Simulation summary

[TPSS] cubic perovskite BaMoO3 (Pm-3m), biaxially strained by +1.2% in the (001) plane: DOS near EF (about ±0.2 eV) = 0.398 states/eV per atom, E_strained − E_unstrained = 3.305 meV per atom, ⟨σ∥⟩ (tension positive) = 3.777 GPa
[LAK] MoTaW4 (Cmmm): DOS near EF (about ±0.2 eV) = 0.340 states/eV per atom
[HISS+SOC] ordered Hf0.75Zr0.25 (Pmm2), same cell size and shape as Sc3Zr: DOS near EF (about ±0.2 eV) = 0.476 states/eV per atom, mean magnitude of the group velocity on the Fermi surface = 5.695 10⁵ m/s
[AM05] ordered Mo0.4W0.6C (Amm2), same cell size and shape as Ta2W3C5: DOS near EF (about ±0.2 eV) = 0.194 states/eV per atom
[LDA] dimanganese arsenide (P4/nmm): DOS near EF (about ±0.2 eV) = 0.965 states/eV per atom, spin polarization around the Fermi energy = -34.42 %, maximum local spin moment = 3.158 μB [measured: ordered moment 3.5 μB (for Mn, neutron powder diffraction)]
[BLYP] CCu2Ti2 (R-3m), same cell size and shape as Ti2Au2C: DOS near EF (about ±0.2 eV) = 0.609 states/eV per atom
[PBEsol] Ca2MgN2 (C2/m), on the lattice of Ca2MnN2: DOS near EF (about ±0.2 eV) = 0.059 states/eV per atom
[OFR2] CCrTa (P3m1), biaxially strained by +1.5% in the (11-20) plane: DOS near EF (about ±0.2 eV) = 0.469 states/eV per atom, mean magnitude of the group velocity on the Fermi surface = 3.712 10⁵ m/s
[HSE06] Mo3Rh (Immm): DOS near EF (about ±0.2 eV) = 0.743 states/eV per atom, mean magnitude of the group velocity on the Fermi surface = 4.459 10⁵ m/s
[PBEsol] CoInMn2 (F-43m), biaxially strained by -1.5% in the (111) plane (remark: not the ground state): DOS near EF (about ±0.2 eV) = 0.997 states/eV per atom, mean magnitude of the group velocity on the Fermi surface = 2.387 10⁵ m/s, spin polarization around the Fermi energy = -43.16 %, maximum local spin moment = 3.284 μB, E_strained − E_unstrained = 5.067 meV per atom, ⟨σ∥⟩ (tension positive) = -3.705 GPa
[HSEsol] C4GaTa2Ti (P2/m): DOS near EF (about ±0.2 eV) = 0.164 states/eV per atom
[HSE06] Ge2Si (P-62m): DOS near EF (about ±0.2 eV) = 0.411 states/eV per atom